Computed values

| crystal | space group | case | measured | theory | remark | result |
|---|---|---|---|---|---|---|
| LaRb₂IO₆ | R-3m | - | - | hybrid DFT (HSE06) | - | calculated bandgap 4.14 eV |
| CeNBr | P4/nmm | nickel at an interstitial site (Niᵢ) | - | the study of a defect (r2SCAN, against HSE06's band edges) | - | defect formation energy at mid-gap under the most favorable growth conditions 0.87 eV; ΔE_f of the interstitial (E_F at mid-gap, μ of the pure element) 0.87 eV |
| Pd7B3 | P63mc | (10-10) surface | - | RPBE | - | surface formation energy 1.19 J m-2 |
| InZn₂AgS₄ | I-42m | - | - | r2SCAN+rVV10 | - | bulk elastic modulus 72 GPa |
| ScCu₂Te₃ | C2/m | - | - | r2SCAN+rVV10 | - | bulk elastic modulus 44 GPa |
| Ni₄MgO₈ | Imm2 | (103) slab | - | r2SCAN+U | may be polar | surface formation energy 0.98 J m-2 |
| B1 PbSe | - | - | smallest direct gap = 0.29 eV (rocksalt, 300 K, direct), band gap = 0.27 eV (powder, diffuse reflectance) | hybrid DFT (HSE06) | - | calculated E_g^dir 0.72 eV; calculated electronic band gap E_g with SOC included 0.15 eV |
| CdGaON | Pca21 | - | - | hybrid DFT (HSE06) | - | calculated E_g^dir 1.65 eV |
| WRh4Zn3 | P4/mmm | - | - | DFT (r2SCAN) | - | G 77 GPa; Young's modulus 206 GPa |
| Bi₃SbS₆ | P2₁/m | - | - | r2SCAN+rVV10 | - | ρ 6.27 g/cm^3; signed distance to the hull of all other phases (positive above) 2 meV/atom; energy of cohesion 3.31 eV/atom |
| spinel CdY₂Se₄ | Fd-3m | (111) slab | - | r2SCAN+rVV10 | - | surface formation energy 0.75 J m-2 |
| MgP2 | Pna21 | - | - | HSEsol | - | calculated bandgap 1.95 eV |
| Fe₁₅Ti₁₆Sb | Fm-3m | - | - | DFT (r2SCAN) | - | max. atomic moment 2.15 μB; saturation magnetisation μ_0M_s 0.23 T; spin polarization ratio at the Fermi energy (absolute value) 16 % |
| Cd₂GeS₄ | I-42m | - | - | a fit to the RPA's screening (on r2SCAN's bands) | - | range-separation parameter μ 1.22 Å⁻¹ |
| Zr2GaN | P63/mmc | dilute Cl solute | - | DFT (r2SCAN) | - | ΔH_sol(Cl on N site) 0.54 eV; ΔH_sol(Cl on N site) at saturation 3.19 eV; volume change per Cl atom substituting for N 10.6 Å³ |
| Mg7TcBe8Si16P32 | P1 | - | - | DFT (r2SCAN) | - | ρ 2.48 g/cm^3; signed distance to the hull of all other phases (positive above) 87 meV/atom; energy of cohesion 4.02 eV/atom |